## cotunnite-type TiO2 [Pnma, #62]
Boltzmann equation in r²SCAN results
share of the lattice thermal conductivity that is tunnelling between modes at 300 K by the Boltzmann equation in r2SCAN: 18.00 %
ratio of the best direction's lattice thermal conductivity to the worst's at 300 K by the Boltzmann equation in r2SCAN: 1.61
lattice thermal conductivity in its worst direction at 300 K by the Boltzmann equation in r2SCAN: 4.15 W/(m K)
mean width of the phonons, as a share of their frequency, at 300 K by the Boltzmann equation in r2SCAN: 4.20 %
mean lattice thermal conductivity in r2SCAN at 300 K: 5.71 W/(m K)
measured: TiO2 (phase not stated): thermal conductivity = 8.4 W/(m K) (ceramic, 300 K, 2% porosity)

## chalcopyrite CuGaS2 [I-42d, #122]
Boltzmann equation in r²SCAN results
share of the lattice thermal conductivity that is tunnelling between modes at 300 K by the Boltzmann equation in r2SCAN: 1.52 %
ratio of the best direction's lattice thermal conductivity to the worst's at 300 K by the Boltzmann equation in r2SCAN: 1.14
lattice thermal conductivity in r2SCAN at 300 K in the worst direction: 10.6 W/(m K)
mean width of the phonons, as a share of their frequency, at 300 K by the Boltzmann equation in r2SCAN: 2.77 %
mean lattice thermal conductivity at 300 K by the Boltzmann equation in r2SCAN: 11.07 W/(m K)
measured: thermal conductivity = 9.3 W/(m K) (295 K)

## orthorhombic SiTe [Cmc21, #36]
Boltzmann equation in r²SCAN+rVV10 results
share of the lattice thermal conductivity that is tunnelling between modes at 300 K by the Boltzmann equation in r2SCAN: 0.00 %
ratio of the lattice thermal conductivity in r2SCAN with dispersion forces at 300 K in the best direction to that in the worst: 8.81
lattice thermal conductivity in its worst direction at 300 K by the Boltzmann equation in r2SCAN: 1.58 W/(m K)
mean width of the phonons, as a share of their frequency, in r2SCAN with dispersion forces at 300 K: 0.8 %
mean lattice thermal conductivity at 300 K by the Boltzmann equation in r2SCAN: 9.56 W/(m K)

## rhombohedral Ba2Hf7O16 [R-3, #148]
Boltzmann equation in r²SCAN results
share of the lattice thermal conductivity that is tunnelling between modes at 300 K by the Boltzmann equation in r2SCAN: 13.99 %
ratio of the best direction's lattice thermal conductivity to the worst's at 300 K by the Boltzmann equation in r2SCAN: 1.56
lattice thermal conductivity in its worst direction at 300 K by the Boltzmann equation in r2SCAN: 3.93 W/(m K)
mean width of the phonons, as a share of their frequency, at 300 K by the Boltzmann equation in r2SCAN: 2.67 %
mean lattice thermal conductivity in r2SCAN at 300 K: 4.67 W/(m K)

## M-GdTaO4
Boltzmann equation in r²SCAN results
share of the lattice thermal conductivity that is tunnelling between modes at 300 K by the Boltzmann equation in r2SCAN: 6.80 %
mean width of the phonons, as a share of their frequency, in r2SCAN at 300 K: 2.2 %

## V2SiO5 [I41/amd]
Boltzmann equation in r²SCAN results
share of the lattice thermal conductivity that is tunnelling between modes at 300 K by the Boltzmann equation in r2SCAN: 9.44 %
mean width of the phonons, as a share of their frequency, in r2SCAN at 300 K: 2.1 %

## monoclinic Zn3Ta2O8 [C2/c, #15]
Boltzmann equation in r²SCAN results
share of the lattice thermal conductivity that is tunnelling between modes at 300 K by the Boltzmann equation in r2SCAN: 6.97 %
ratio of the best direction's lattice thermal conductivity to the worst's at 300 K by the Boltzmann equation in r2SCAN: 1.29
lattice thermal conductivity in its worst direction at 300 K by the Boltzmann equation in r2SCAN: 4.99 W/(m K)
mean width of the phonons, as a share of their frequency, at 300 K by the Boltzmann equation in r2SCAN: 2.10 %
mean lattice thermal conductivity in r2SCAN at 300 K: 5.61 W/(m K)

## Ag2GaBSe4 [I-4]
Boltzmann equation in r²SCAN results
share of the lattice thermal conductivity that is tunnelling between modes at 300 K by the Boltzmann equation in r2SCAN: 22.00 %
ratio of the best direction's lattice thermal conductivity to the worst's at 300 K by the Boltzmann equation in r2SCAN: 1.37
lattice thermal conductivity in its worst direction at 300 K by the Boltzmann equation in r2SCAN: 0.56 W/(m K)
mean width of the phonons, as a share of their frequency, at 300 K by the Boltzmann equation in r2SCAN: 4.90 %
mean lattice thermal conductivity at 300 K by the Boltzmann equation in r2SCAN: 0.69 W/(m K)